In3AlP4 in Cm by HSE06@PBE → calculated direct gap E_g,dir 1.807 eV; vs experiment: In3AlP4 (alloy, P63mc): band gap 2.05 eV (nanostructure, 300 K, cathodoluminescence)
Co7GeSi in P3m1, at 9 GPa by PBE → atomic volume 11 Å³ per atom
Ge₃C in P6₃mc, +2.25% biaxial strain in the (0001) plane, other dimensions held by MACE-MPA-0 (machine-learned potential) → strain energy 11.77 meV atom⁻¹, ⟨σ_∥⟩ (tension positive) 4.614 GPa
GeSSe in P3m1 by LDA (remark: without LO-TO splitting) → highest-frequency Γ mode without LO–TO splitting 352 cm^-1
ZrSi3O8 in C222 by rigid-ion Morse (force field) (remark: doubtful: it relaxed to a cell whose proportions differ from the given one's by over 8%) → atomic volume 10 Å³ per atom
Al₄HfZrC₅ in R3m, +2% biaxial strain in the (0001) plane by r²SCAN → atomic volume 12 Å³ per atom
Ge2Bi2STe4 in Cm by PET-OMAD-S (machine-learned potential) → minimum optical phonon frequency ω_min at the Γ point (imaginary modes negative) -137.0 cm^-1
Pb₂SnTe₄ in Ama2 by PBE0@PBE → calculated electronic band gap 1.7 eV